Computed values

Within TPSS, Cu is found to have an atomic volume of 12 Å³/atom. As measured, it has a volume of 11.60 Å³/atom (diffraction). Within SevenNet-0 (machine-learned potential), HfSnSi2O8 (I-4m2) is found to have a bulk modulus of 202 GPa. Within GGA-PBEsol, Fe3PtNi8 (Pmmm) (-1.5% (001) biaxial strain) is found to have a maximum distance from Pt to its first-shell neighbors of 2.579 angstrom and a strain perpendicular to the (001) plane of 1.757 %. ZrAl2Sn (Pmm2) (+2% axial strain in the [100] direction) was studied in revPBE+SOC (remark: doubtful), where its avg. Fermi velocity v_F equals 4.680 10⁵ m/s.